Simulation summary

Q: What does mBEEF give for a sheet of MoTe2 (+1.6% biaxial strain in its plane)?
A: The DOS within ~0.2 eV of E_F is 0.139 states/eV per atom.

Task: estimate the HSE06 result for intermetallic Ru4NiRh3Co6 [Pm] (remark: doubtful: it includes the strain energy of another functional's geometry).
Answer: formation energy per atom -0.01 eV atom⁻¹

Task: estimate the r2SCAN+D3(BJ) result for selenium (Se) [C222_1] (remark: doubtful: it relaxed to a cell whose proportions differ from the given one's by over 8%).
Answer: electron effective mass 0.66 mₑ

Q: What does LDA give for Ba2SO [Pnnm]?
A: The calculated band-gap energy is 2.03 eV.

Task: estimate the PBEsol result for copper tin oxide (Cu6SnO8) [Fm-3m].
Answer: DOS within ~0.4 eV of E_F 0.438 states/eV per atom

Task: estimate the SCAN+rVV10 result for nickel gallium phosphide (Ni5GaP) [P4/mmm] (+1.6% equibiaxial strain in (100), other strain components zero).
Answer: DOS within ~0.2 eV of E_F 0.184 states/eV per atom

Q: What does r²SCAN give for strontium cadmium phosphide (Sr3Cd2P4) [C2/m]?
A: The Hill shear modulus is 33.19 GPa, the Hill-averaged Young's modulus is 82.71 GPa, the Voigt-Reuss-Hill Poisson ratio ν_VRH is 0.246, the isotropic aggregate V_P is 4.662 km s⁻¹, the aggregate shear-wave velocity V_S is 2.706 km s⁻¹ and the Debye temperature from elastic constants is 306.2 K.

Task: estimate the r2SCAN+D3(BJ) result for C12H6N2O2S [P21/c].
Answer: atomic volume 10.7 Å³/atom
In experiments on it, the volume is 10.99 Å³/atom (120 K, diffraction).

Task: estimate the r²SCAN result for intermetallic Ca2NiAu3Ga4 [P-4m2] (+1.2% (100) biaxial strain).
Answer: DOS within ~0.2 eV of E_F 0.440 states/eV per atom and avg. in-plane stress (+ = tension) 1.536 GPa

Task: estimate the HISS result for aluminum tantalum carbide (Al2TaC2) [Immm].
Answer: DOS within ~0.2 eV of E_F 0.216 states/eV per atom, Hill shear modulus 108.3 GPa, Hill-averaged Young's modulus 277.0 GPa, Voigt-Reuss-Hill Poisson ratio ν_VRH 0.278, isotropic aggregate V_P 6.925 km s⁻¹ and aggregate shear-wave velocity V_S 3.839 km s⁻¹

Q: What does GW (G0W0@r2SCAN) give for calcium orthovanadate (Ca3V2O8) [C2/m]?
A: The calculated E_g^dir is 5.999 eV.
In experiments on Ca3V2O8 (R3c), the band gap is 3.55 eV (powder, UV-vis diffuse reflectance).

Q: What does r²SCAN give for gold indium antimonide (Au2In3Sb2) [Fmm2]?
A: The DOS within ~0.2 eV of E_F is 0.409 states/eV per atom.

Q: What does r²SCAN give for Y4Si5Ge [C2/m] (+1% uniaxial strain along [001])?
A: The unit-cell edge length a is 7.245 Å, the unit-cell edge length b is 8.433 Å, the lattice parameter c is 7.299 Å, the theoretical density is 4.628 g/cc, the nearest-neighbor distance averaged over all atoms is 2.689 Å and the minimum first-shell distance around Si is 2.406 Å.

Q: What does rev-vdW-DF2 give for CF4 [Cmc21] (at 2 GPa) (remark: doubtful)?
A: The hole effective mass (harmonic mean over directions) is 5.671 mₑ.

Q: What does HSE06+BSE give for CBr3F3Ge [C2/m]?
A: The binding energy of the lowest zero-momentum exciton is 2.400 eV and the energy of the lowest optically active exciton is 3.010 eV.

Task: estimate the HSE06 result for nickel antimonide (Ni3Sb4) [C2/m] (external pressure of 7.5 GPa).
Answer: DOS within ~0.2 eV of E_F 0.339 states/eV per atom

Q: What does HSE03 give for WC-type vanadium carbide?
A: The net magnetization is 0.45 μ_B/atom.

Task: estimate the r²SCAN result for hafnium germanide (Hf5Ge3) [P6_3/mcm] (external pressure of 4 GPa).
Answer: ΔV/V -2.615 %

Task: estimate the SevenNet-l3i5 (machine-learned potential) result for PbGeSi [P-3m1] (remark: without LO-TO splitting).
Answer: highest Γ-point phonon frequency 412 cm⁻¹

Q: What does PBEsol give for L12 PuPd3 [Pm-3m] (remark: not the ground state)?
A: The atomic volume is 16.9 Å³/atom.
In the lab, it shows a volume of 17.17 Å³/atom (diffraction).

Q: What does r²SCAN give for WPt2Se4STe [Cm]?
A: The formation energy per atom is -0.28 eV atom⁻¹.

Q: What does HSE06 give for yttrium tungsten oxide (Y6WO12) [R-3] (ε_[0001] = -1%, uniaxial)?
A: The unit-cell edge length a is 9.769 Å, the lattice parameter c is 9.214 Å, the theoretical density is 5.948 g/cc, the nearest-neighbor distance averaged over all atoms is 2.088 Å, the minimum first-shell distance around Y is 2.181 Å and the maximum distance from Y to its first-shell neighbors is 2.697 Å.
As measured, unstrained Y6WO12 (Fm-3m) has a density of 6000 kg/m³. As measured, unstrained Y6WO12 (R-3) has a = 9.755, c = 9.313 Å (powder X-ray diffraction).

Q: What does PET-OMat-S (machine-learned potential) give for cadmium indium tantalum oxide (Cd2InTaO6) [R3]?
A: The bulk modulus B is 151 GPa.

Q: What does PET-OMat-S (machine-learned potential) give for Sr2LiAgIn4Pb2 [Amm2]?
A: The atomic volume is 28.5 Å³/atom.